Computed values

Within r2SCAN+rVV10, ordered Zr$_{0.8}$Ti$_{0.2}$Mg (space group P4/mmm, No. 123) (+2% (001) biaxial strain) is found to have a computed band gap of 0.00 eV.
SbTeSe$_{3}$ (space group P2$_{1}$/m, No. 11) (under 6 GPa pressure) was studied in r2SCAN, where its computed band gap equals 0.00 eV.
the Pt-Au-Sn compound Pt$_{9}$AuSn$_{2}$ (space group P4/mmm, No. 123) (+3% (001) biaxial strain) was studied in v2-sregTM, where its computed band gap equals 0.00 eV.
AgHS (space group Pmc2$_{1}$, No. 26) was studied in HSE06, where its computed band gap equals 2.19 eV.
BiN$_{2}$F$_{5}$ (space group Immm, No. 71) (with the lattice vectors of SbN$_{2}$F$_{5}$) was studied in evGW@r2SCAN, where its computed band gap equals 8.01 eV.
ordered PbS$_{0.5}$Se$_{0.5}$ (space group P4/mmm, No. 123) was studied in r2SCAN, where its computed band gap equals 0.57 eV. In experiments on PbS0.5Se0.5 (alloy, Fm-3m), the band gap is 0.33 eV (300 K).
GaIn$_{5}$As$_{2}$Sb$_{4}$ (space group Cm, No. 8) (under biaxial strain of +1% in the (010) plane, other dimensions fixed) was studied in sX-LDA, where its computed band gap equals 0.00 eV.
the Mg-La-Sn compound Mg$_{2}$La$_{3}$Sn (space group Cmmm, No. 65) (uniaxial strain ∥ [010]: +2.4%, transverse dimensions constant) was studied in BEEF-vdW, where its computed band gap equals 0.00 eV.
HfTiSSe2Te (space group Pm) was studied in PBEsol+DMFT, where its computed band gap equals 0.00 eV.
Within HSE06, GaS (space group P63/mmc) (started as NiAs type) is found to have a computed band gap of 0.00 eV. As measured, GaS (β) has a band gap of 2.5 eV (indirect).
NaSr$_{2}$O$_{2}$I (space group R$\bar{3}$m, No. 166) (with the lattice vectors of Sr$_{2}$AgO$_{2}$I) was studied in HSE06, where its computed band gap equals 2.71 eV.
Within HSE06, CoCN2 (space group P63/mmc) is found to have a computed band gap of 0.00 eV.
Zn3N2 (space group Fmmm) was studied in MGGAC, where its computed band gap equals 0.00 eV. When Zn3N2 (cubic anti-bixbyite, Ia-3) is measured, the optical gap is 1.31 eV (film, optical transmittance and reflectance).
Rh3Ga (space group I4/mmm) was studied in MN12-L, where its computed band gap equals 0.00 eV.
C$_{6}$H$_{4}$BrNO$_{3}$ (space group P2$_{1}$/c, No. 14) (under 2 GPa pressure) was studied in PBE0, where its computed band gap equals 2.89 eV.
the Ca-La-Ag-Pb compound CaLaAg$_{2}$Pb$_{2}$ (space group P$\bar{3}$m1, No. 164) (with the lattice vectors of CaLaCu$_{2}$Pb$_{2}$) was studied in HISS, where its computed band gap equals 0.00 eV.
Within PBEsol, the Mn-Cu-Zn compound MnCuZn$_{6}$ (space group P4/mmm, No. 123) (+3% (001) biaxial strain) is found to have a computed band gap of 0.00 eV.
Within WC, Heusler SnRh$_{2}$Zr (space group Fm$\bar{3}$m, No. 225) is found to have a computed band gap of 0.00 eV.
SrMg$_{2}$O$_{3}$ (strontium magnesium oxide) (space group Immm, No. 71) (with the lattice vectors of BaMg$_{2}$O$_{3}$) was studied in PBEsol, where its computed band gap equals 2.89 eV.
Within HSE06, Pb$_{3}$Sn$_{2}$CdTe$_{6}$ (lead tin cadmium telluride) (space group C2/m, No. 12) is found to have a computed band gap of 0.43 eV.
Within HSEsol+SOC, the La-Hg-Sn compound La$_{3}$Hg$_{2}$Sn$_{4}$ (space group C2/m, No. 12) is found to have a computed band gap of 0.00 eV.
Li$_{9}$BiSb$_{2}$ (lithium bismuth antimonide) (space group Immm, No. 71) (under biaxial strain of +1.5% in the (001) plane, other dimensions fixed) was studied in evGW@r2SCAN (remark: doubtful: the k-mesh, or the interpolation on it, may be too coarse), where its computed band gap equals 1.11 eV.
Within PBEsol, HgNa$_{2}$SiSSe$_{3}$ (space group Cm, No. 8) is found to have a computed band gap of 0.61 eV.
Within HSE06, Sc$_{4}$CSeS$_{2}$ (space group P$\bar{1}$, No. 2) (-1.2% (001) biaxial strain) is found to have a computed band gap of 0.00 eV.